Computed values

When TbRu2CP (Cmcm) is calculated with r²SCAN, the resistivity at 300 K with current parallel to a is 38 micro-ohm cm, the resistivity ρ_b at T = 300 K is 44 micro-ohm cm and the resistivity ρ_c at T = 300 K is 20 micro-ohm cm.

We ran r²SCAN on dysprosium nickel borocarbide (I4/mmm) and found that its resistivity at 300 K with current parallel to a is 29 micro-ohm cm and its resistivity ρ_c at T = 300 K is 42 micro-ohm cm. As measured, it has a resistivity of 41.6 μΩ cm (single crystal, in the basal plane, 295 K, in-plane resistivity).

We ran r²SCAN on NiAs-type PtSb and found that its resistivity at 300 K with current parallel to a is 17 micro-ohm cm and its resistivity ρ_c at T = 300 K is 21 micro-ohm cm.

We ran r²SCAN on CaMgPd (Pnma) and found that its resistivity at 300 K with current parallel to a is 9.8 micro-ohm cm, its resistivity ρ_b at T = 300 K is 8.5 micro-ohm cm and its resistivity ρ_c at T = 300 K is 12 micro-ohm cm.

When CuAl (Pnma) is calculated with r²SCAN, the resistivity at 300 K with current parallel to a is 7.1 micro-ohm cm, the resistivity ρ_b at T = 300 K is 5.8 micro-ohm cm and the resistivity ρ_c at T = 300 K is 5.8 micro-ohm cm. Measurements on CuAl (C2/m) find a resistivity of 11.4 μΩ cm.

We ran r²SCAN on D022-TiGa3 (I4/mmm) and found that its resistivity at 300 K with current parallel to a is 12 micro-ohm cm and its resistivity ρ_c at T = 300 K is 13 micro-ohm cm.

When Sr3Ag2 (R-3) is calculated with r²SCAN, the resistivity at 300 K with current parallel to a is 50 micro-ohm cm and the resistivity ρ_c at T = 300 K is 31 micro-ohm cm.

When La9In3N2 (P-3m1) is calculated with GGA-PBEsol, the resistivity at 300 K with current parallel to a is 66 micro-ohm cm and the resistivity ρ_c at T = 300 K is 53 micro-ohm cm.

We ran r²SCAN on NdPdGe2 (Cmcm) and found that its resistivity at 300 K with current parallel to a is 24 micro-ohm cm, its resistivity ρ_b at T = 300 K is 58 micro-ohm cm and its resistivity ρ_c at T = 300 K is 26 micro-ohm cm.

When CaIr2Si2 (I4/mmm) is calculated with r²SCAN, the resistivity at 300 K with current parallel to a is 13 micro-ohm cm and the resistivity ρ_c at T = 300 K is 8.8 micro-ohm cm.

When manganese monogermanide (P6/mmm) is calculated with GGA-PBEsol, the resistivity at 300 K with current parallel to a is 57 micro-ohm cm and the resistivity ρ_c at T = 300 K is 10 micro-ohm cm.

We ran r²SCAN on CoPdP (P4/nmm) and found that its resistivity at 300 K with current parallel to a is 25 micro-ohm cm and its resistivity ρ_c at T = 300 K is 22 micro-ohm cm.

We ran r²SCAN on ScPtGe (Pnma) and found that its resistivity at 300 K with current parallel to a is 44 micro-ohm cm, its resistivity ρ_b at T = 300 K is 22 micro-ohm cm and its resistivity ρ_c at T = 300 K is 44 micro-ohm cm.

We ran r²SCAN on ThNiIn (P-62m) and found that its resistivity at 300 K with current parallel to a is 70 micro-ohm cm and its resistivity ρ_c at T = 300 K is 38 micro-ohm cm.

We ran r²SCAN on ThNiSi (I4_1md) and found that its resistivity at 300 K with current parallel to a is 71 micro-ohm cm and its resistivity ρ_c at T = 300 K is 99 micro-ohm cm.

We ran r²SCAN on BaAl2Si2 (Cmcm) and found that its resistivity at 300 K with current parallel to a is 54 micro-ohm cm, its resistivity ρ_b at T = 300 K is 47 micro-ohm cm and its resistivity ρ_c at T = 300 K is 110 micro-ohm cm.

We ran r²SCAN on YPtP (P-6m2) and found that its resistivity at 300 K with current parallel to a is 30 micro-ohm cm and its resistivity ρ_c at T = 300 K is 25 micro-ohm cm.

When LiBaGe2 (Pnma) is calculated with r²SCAN, the resistivity at 300 K with current parallel to a is 22 micro-ohm cm, the resistivity ρ_b at T = 300 K is 26 micro-ohm cm and the resistivity ρ_c at T = 300 K is 360 micro-ohm cm.

When Hf6GaBi2 (P-62m) is calculated with PBEsol + SOC, the resistivity at 300 K with current parallel to a is 140 micro-ohm cm and the resistivity ρ_c at T = 300 K is 24 micro-ohm cm.

We ran GGA-PBEsol on Mn3CrSe8 (R-3m) and found that its resistivity at 300 K with current parallel to a is 89 micro-ohm cm and its resistivity ρ_c at T = 300 K is 380 micro-ohm cm.

We ran r²SCAN on pentatitanium trisilicide (P6_3/mcm) and found that its resistivity at 300 K with current parallel to a is 63 micro-ohm cm and its resistivity ρ_c at T = 300 K is 30 micro-ohm cm. Measurements on Ti5Si3 (P63/mcm) find a resistivity of 50 μΩ cm (D8_8) and a resistivity of 50 μΩ cm (hexagonal, 293 K).

When MnAu4 (I4/m) is calculated with GGA-PBEsol, the resistivity at 300 K with current parallel to a is 4.1 micro-ohm cm and the resistivity ρ_c at T = 300 K is 4.2 micro-ohm cm.

When SrCoSi (P4/nmm) is calculated with r²SCAN, the resistivity at 300 K with current parallel to a is 20 micro-ohm cm and the resistivity ρ_c at T = 300 K is 15 micro-ohm cm.

We ran r²SCAN on HoAgPb (P6_3mc) and found that its resistivity at 300 K with current parallel to a is 27 micro-ohm cm and its resistivity ρ_c at T = 300 K is 76 micro-ohm cm.